How well do first-principles methods describe C11H10O2 (P-1)?

Volume. Calculations give 8.78 Å³/atom with r²SCAN+rVV10. Measurements give 9.74 Å³/atom (150 K, diffraction) and 9.62 Å³/atom (293 K, diffraction).